DFT results

Crystal; Space group; Case; Functional; Result; experiment
BiCuO₂; P2₁/m; -; DFT (r2SCAN); "shear modulus of elasticity 22 GPa; tensile modulus 58 GPa"; -
Ag₃GaZn₂; P-3m1; -; DFT (r2SCAN); "theoretical density 9.14 g/cm^3; E_compound − E_competing phases 53 meV atom⁻¹; cohesive energy of the solid 2.39 eV atom⁻¹; density of states at the Fermi energy 0.22 per eV per atom"; -
Ag2ZnI4; I-4; -; DFT (r2SCAN); calculated min. direct gap 2.53 eV; -
CuAu-ordered CuInS2; P-4m2; -; perturbation theory (r2SCAN); ion-clamped dielectric constant passed to AMSET 9.0; -
CuKO₂; Pmmm; temperature: 300; DFT (r2SCAN); "largest principal value of the r2SCAN BTE lattice thermal conductivity tensor at 300 K 31.94 W m⁻¹ K⁻¹; κ_L (avg., isotopically pure, 300 K, r2SCAN-BTE) 13.70 W m⁻¹ K⁻¹; 4ph scattering rate Γ_4ph normalised by the total rate for heat-carrying modes at 300 K (BTE with r2SCAN force constants) 15.3 %; mean free path above which phonons carry half of the heat at 300 K (Boltzmann transport, r²SCAN) 12.0 nm; phononic thermal conductivity κ_ph parallel to the crystallographic a axis at 300 K from the BTE at the r2SCAN level 3.56 W m⁻¹ K⁻¹; κ_lat,b (300 K, BTE, r2SCAN) 5.06 W m⁻¹ K⁻¹"; -
Te₂W; P6₃/mmc; -; G₀W₀@r2SCAN; "onset energy of fast electron-initiated impact ionization (G0W0) 3.4 eV; one-shot GW band gap adopted for the impact-ionization rate calculation 0.86 eV; G0W0 onset of fast hole-initiated impact ionisation 3.3 eV; hot-electron lifetime 15 eV above the conduction band edge (G0W0) 0.56 fs"; Te2W (6-layer polytype, Pmn21): band gap = 0.03 eV (film, doped, 2 layers, 10 K, ARPES)
CaHgO₂ (01-12); R-3m; -; DFT (r2SCAN); ionization potential 5.44 eV; -
CCoY; P4/mmm; -; DFT (r2SCAN); magnetization M 0.00 μB per atom; -
AcMg2Al2; I4/mmm; -; DFT-PBEsol; bulk elastic modulus 53 GPa; -
RbCo2As2; I4/mmm; -; DFT (r2SCAN); bulk resistivity at room temperature 23.3 μΩ-cm; -
Ac2AsI2; R-3m; -; DFT (LDA); "shear modulus of elasticity 13 GPa; tensile modulus 34 GPa"; -
Y5NbMo2O16; P2/c; -; DFT-PBEsol; calculated VBM–CBM gap 1.60 eV; -
pyrite-type O₂Ru; -; -; DFT (r2SCAN); volume per atom 9.5 A^3/atom; O2Ru (P42/mnm): volume = 10.45 Å³/atom (diffraction)
PSi (0001); P-3m1; -; DFT (r2SCAN); ionization potential 5.74 eV; -
Be₂CoFe; Fm-3m; non-spin-polarized; DFT (r2SCAN); formation energy from the elements 0.07 eV atom⁻¹; -
CsCl-type LaIn; Pm-3m; -; r2SCAN+rVV10; bulk elastic modulus 54 GPa; -